Computed values

1. KAgF2 in P63/mmc, -1.5% biaxial strain in the (11-20) plane: r2SCAN+D3(BJ) static dielectric constant κ 7.0
2. ZnGa$_{2}$STe$_{2}$Se in P1, (100) biaxial strain, ε = -0.8%: PBEsol (remark: doubtful) static dielectric constant κ 12.3
3. MgV$_{2}$O$_{6}$ in C2/m, (001)-plane biaxial strain: +1.6%, cell clamped out of plane: r2SCAN (remark: doubtful: this method may have relaxed the cell to another structure than the given one) static dielectric constant κ 11.9
4. ordered Ga$_{0.5}$Al$_{0.5}$N in R3m, (10-10) biaxial strain, ε = +2%: r2SCAN static dielectric constant κ 9.2
5. MgAl$_{2}$HfO$_{6}$ in R3, keeping the MgSc$_{2}$HfO$_{6}$ lattice: r2SCAN static dielectric constant κ 26.1
6. RaSe in Fm-3m, keeping the RaTe lattice: r2SCAN static dielectric constant κ 24.1
7. CaMg$_{2}$Al$_{2}$Se$_{6}$ in P1: PBEsol static dielectric constant κ 8.8
8. CsSiS$_{3}$ in P-1, ε = +1.5% along [100], all other strain components zero: PBEsol static dielectric constant κ 8.8
9. BaBiO2I in I4mm, +2.25% shear strain between [100] and [001]: r2SCAN static dielectric constant κ 26.4
10. SrIn$_{2}$O$_{4}$ in P2$_{1}$/m: PBEsol static dielectric constant κ 13.0 [measured: SrIn2O4 (Pnma): static permittivity = 12.3 (polycrystal, 96.5% dense, microwave dielectric measurement)]
11. BaYF$_{5}$ in P4/mmm, (001) biaxial strain, ε = -1.5%: PBEsol static dielectric constant κ 12.3
12. MgSnSe$_{3}$ in R-3: r2SCAN (remark: doubtful) static dielectric constant κ 18.5
13. Nb$_{2}$MoO$_{8}$ in P1: r2SCAN static dielectric constant κ 22.6
14. SrCa$_{2}$O$_{3}$ in P-3m1, under 12 GPa: LDA static dielectric constant κ 13.5
15. YTlSSe in P-6m2, uniaxial strain ε = -2.4% along [0001]: PBEsol static dielectric constant κ 20.6
16. GaAgFr2F6 in No. 225: r2SCAN+D3(BJ)-ATM static dielectric constant κ 8.0
17. BeCd$_{2}$S$_{2}$Se in Imm2: PBEsol (remark: doubtful) static dielectric constant κ 10.0
18. YInO$_{3}$ in R3c: PBEsol static dielectric constant κ 14.3 [measured: YInO3 (P63cm): static permittivity = 10 (295 K, impedance spectroscopy)]
19. Sr2AgAuO4 in C2/m: r2SCAN+D4 (remark: doubtful) static dielectric constant κ 16.1
20. KAlTe$_{2}$ in C2/c: r2SCAN+D3(BJ) static dielectric constant κ 7.7
21. Ca$_{6}$S$_{5}$Se in C2/m: PBEsol static dielectric constant κ 11.8
22. Cd2ScBiO6 in R3: PBEsol (remark: doubtful) static dielectric constant κ 20.1
23. RbZnCdBO$_{3}$Cl$_{2}$ in R3: PBEsol static dielectric constant κ 5.5
24. RbPt2Se3 in R-3m: r2SCAN (remark: doubtful) static dielectric constant κ 10.7